DFT results

Sc2ZrN2 [No. 71] | r²SCAN+rVV10 | bulk modulus B0: 165 GPa
NdIr2Ge2 [No. 129] | r2SCAN meta-GGA | bulk modulus B0: 169 GPa
ZrNi4In [No. 216] | DFT (PBEsol) | bulk modulus B0: 184 GPa
KOs2O6 [No. 98] | r²SCAN+rVV10 | bulk modulus B0: 127 GPa; vs experiment: KOs2O6 (Fd-3m): bulk modulus = 154 GPa (295 K, synchrotron powder XRD in a diamond anvil cell to 32.5 GPa)
Ba3LaIn4 [No. 123] | r2SCAN meta-GGA | bulk modulus B0: 29 GPa
Sm2Te3 [No. 62] | r2SCAN meta-GGA | bulk modulus B0: 54 GPa
beta-ZnP2 [P21/c] | r²SCAN+rVV10 | bulk modulus B0: 78 GPa; vs experiment: bulk modulus = 64.5 GPa (single crystal, ultrasonic velocities)
Mn4Co5Zn [No. 123] | r2SCAN meta-GGA | bulk modulus B0: 188 GPa
YRu2CP [No. 63] | r²SCAN+rVV10 | bulk modulus B0: 209 GPa
Sc2Si2O7 [P-1] | r2SCAN meta-GGA | bulk modulus B0: 95 GPa
NbPtSi [No. 62] | r2SCAN meta-GGA | bulk modulus B0: 231 GPa
Ti4Ge3Si [No. 11] | r2SCAN meta-GGA | bulk modulus B0: 141 GPa
CuAuF5 [P-1] | r2SCAN meta-GGA | bulk modulus B0: 41 GPa
Cr3N2 [No. 167] | r2SCAN meta-GGA | bulk modulus B0: 182 GPa
paramontroseite VO2 [No. 62] | r2SCAN meta-GGA | bulk modulus B0: 88 GPa; vs experiment: VO2 (monoclinic M1, P21/c): bulk modulus = 213 GPa (300 K, high-pressure powder XRD)
ZnMnGe2O6 [C2/c] | r²SCAN+U | bulk modulus B0: 83 GPa
YTiO3F [No. 12] | r2SCAN meta-GGA | bulk modulus B0: 93 GPa
Sc5AsS4 [No. 71] | r2SCAN meta-GGA | bulk modulus B0: 102 GPa
Sb2AsTe2 [C2/m] | r²SCAN+D4 | bulk modulus B0: 26 GPa
LaSeS [No. 14] | r2SCAN meta-GGA | bulk modulus B0: 70 GPa
Sc5Hf5Si6 [No. 38] | r2SCAN meta-GGA | bulk modulus B0: 111 GPa
ZnMnF6 [R-3] | r2SCAN meta-GGA | bulk modulus B0: 36 GPa
Ni5GaAl2 [No. 65] | r2SCAN meta-GGA | bulk modulus B0: 189 GPa
Ba3Sn5 [No. 63] | DFT (PBEsol) | bulk modulus B0: 34 GPa